RuBr3 (space group P63/mcm) by r²SCAN+rVV10 => fractional change in magnetic moment per fractional change in volume 1.18, inverse volume compressibility 17.9 GPa; vs measured: RuBr3 (alpha, rhombohedral honeycomb layered, R-3): bulk modulus 19.8 GPa (300 K, high-pressure synchrotron powder XRD)
intermetallic Zr₃Co₂Au₃ (space group P6̄2m, no. 189) by DFT (r2SCAN) => fractional change in magnetic moment per fractional change in volume 3.41, inverse volume compressibility 147 GPa
calcium zirconium manganese silicide (CaZrMn₄Si₄) (space group P4/mmm, no. 123) by DFT (r2SCAN) => fractional change in magnetic moment per fractional change in volume 0.93, inverse volume compressibility 127 GPa
intermetallic CrMnRhZn (space group F4̄3m, no. 216) by DFT (r2SCAN) => fractional change in magnetic moment per fractional change in volume 0.63, inverse volume compressibility 138 GPa
yttrium cobalt silicide (YCoSi) (space group P4/nmm, no. 129) by DFT (r2SCAN) => fractional change in magnetic moment per fractional change in volume 2.08, inverse volume compressibility 95.2 GPa
MnCu₃Te₂S₂ (space group Cmm2, no. 35) by DFT (r2SCAN) => fractional change in magnetic moment per fractional change in volume -0.26, inverse volume compressibility 33.6 GPa
intermetallic Ni₂MnAl (space group I4/mmm, no. 139) by DFT (r2SCAN) => fractional change in magnetic moment per fractional change in volume 0.54, inverse volume compressibility 164 GPa
Ca2Ni7 (space group R-3m) by DFT (r2SCAN) => fractional change in magnetic moment per fractional change in volume 1.27, inverse volume compressibility 122 GPa
intermetallic HfCoNi₂ (space group P4/mmm, no. 123) by DFT (r2SCAN) => fractional change in magnetic moment per fractional change in volume 1.77, inverse volume compressibility 193 GPa
lanthanum nickel telluride (La₆NiTe₂) (space group P6̄2m, no. 189) by r²SCAN+rVV10 => fractional change in magnetic moment per fractional change in volume 6.97, inverse volume compressibility 46.0 GPa
Fe4ZnGaC2 (space group P-6m2) by DFT (r2SCAN) => fractional change in magnetic moment per fractional change in volume 0.65, inverse volume compressibility 186 GPa
zirconium niobium selenide (Zr₂NbSe₄) (space group C2/m, no. 12) by DFT (r2SCAN) => fractional change in magnetic moment per fractional change in volume 1.70, inverse volume compressibility 76.6 GPa
intermetallic TiCrMnAl (space group F4̄3m, no. 216) by DFT (r2SCAN) => fractional change in magnetic moment per fractional change in volume 1.21, inverse volume compressibility 139 GPa
intermetallic VCo₉Al₂ (space group P4/mmm, no. 123) by DFT (r2SCAN) => fractional change in magnetic moment per fractional change in volume 1.60, inverse volume compressibility 145 GPa
intermetallic Ba₂Mg₃In₂ (space group C2/m, no. 12) by DFT (r2SCAN) => fractional change in magnetic moment per fractional change in volume -0.24, inverse volume compressibility 27.5 GPa
intermetallic Nb₆VRu (space group I4/mmm, no. 139) by DFT (r2SCAN) => fractional change in magnetic moment per fractional change in volume 10.6, inverse volume compressibility 182 GPa
barium bismuth oxide (Ba₆Bi₃O) (space group Cmc2₁, no. 36) by r²SCAN+rVV10 => fractional change in magnetic moment per fractional change in volume -0.30, inverse volume compressibility 23.3 GPa
intermetallic MoCrRhIr (space group Pmmm, no. 47) by DFT (r2SCAN) => fractional change in magnetic moment per fractional change in volume 2.61, inverse volume compressibility 246 GPa
intermetallic YFeAl₁₁ (space group C2/m, no. 12) by DFT (r2SCAN) => fractional change in magnetic moment per fractional change in volume 3.56, inverse volume compressibility 89.2 GPa
intermetallic Mo₆RuGa (space group Pm3̄, no. 200) by DFT (r2SCAN) => fractional change in magnetic moment per fractional change in volume 2.73, inverse volume compressibility 259 GPa
vanadium chromium carbide (V₃CrC) (space group C2/m, no. 12) by DFT (r2SCAN) => fractional change in magnetic moment per fractional change in volume 10.8, inverse volume compressibility 180 GPa
YBiFe₆B₈O₂₄ (space group P2, no. 3) by r²SCAN+U => fractional change in magnetic moment per fractional change in volume 0.04, inverse volume compressibility 171 GPa
intermetallic Sc₅Co₄Au (space group P4/mmm, no. 123) by DFT (r2SCAN) => fractional change in magnetic moment per fractional change in volume 1.80, inverse volume compressibility 103 GPa
intermetallic MnCo₄Ga₅ (space group P4/mmm, no. 123) by DFT (r2SCAN) => fractional change in magnetic moment per fractional change in volume 1.97, inverse volume compressibility 153 GPa
calcium manganese gallium oxide (Ca₂MnGaO₅) (space group Pnma, no. 62) by r²SCAN+U => fractional change in magnetic moment per fractional change in volume 0.20, inverse volume compressibility 137 GPa
Ba2ZnGaN (space group P21/m) by r²SCAN+rVV10 => fractional change in magnetic moment per fractional change in volume 0.38, inverse volume compressibility 37.9 GPa
intermetallic La₆YMg₂ (space group Fmmm, no. 69) by DFT (r2SCAN) => fractional change in magnetic moment per fractional change in volume 5.17, inverse volume compressibility 24.7 GPa
MoCoGa (space group I4mm) by DFT (r2SCAN) => fractional change in magnetic moment per fractional change in volume 3.56, inverse volume compressibility 189 GPa
ordered Hf₀.₂₅Zr₀.₇₅Fe (space group P4/mmm, no. 123) by DFT (r2SCAN) => fractional change in magnetic moment per fractional change in volume 3.61, inverse volume compressibility 130 GPa
copper chromium tantalum sulfide (Cu₂Cr₃TaS₈) (space group R3̄m, no. 166) by DFT (r2SCAN) => fractional change in magnetic moment per fractional change in volume 0.44, inverse volume compressibility 96.5 GPa
intermetallic ZrCo (space group Pnma, no. 62) by DFT (r2SCAN) => fractional change in magnetic moment per fractional change in volume 5.32, inverse volume compressibility 117 GPa; vs measured: ZrCo (Pm-3m): bulk modulus 140 GPa (polycrystal, 296 K, ultrasonic)
nickel hydride (Ni₂H) (space group P3̄m1, no. 164) by DFT (r2SCAN) => fractional change in magnetic moment per fractional change in volume 2.33, inverse volume compressibility 211 GPa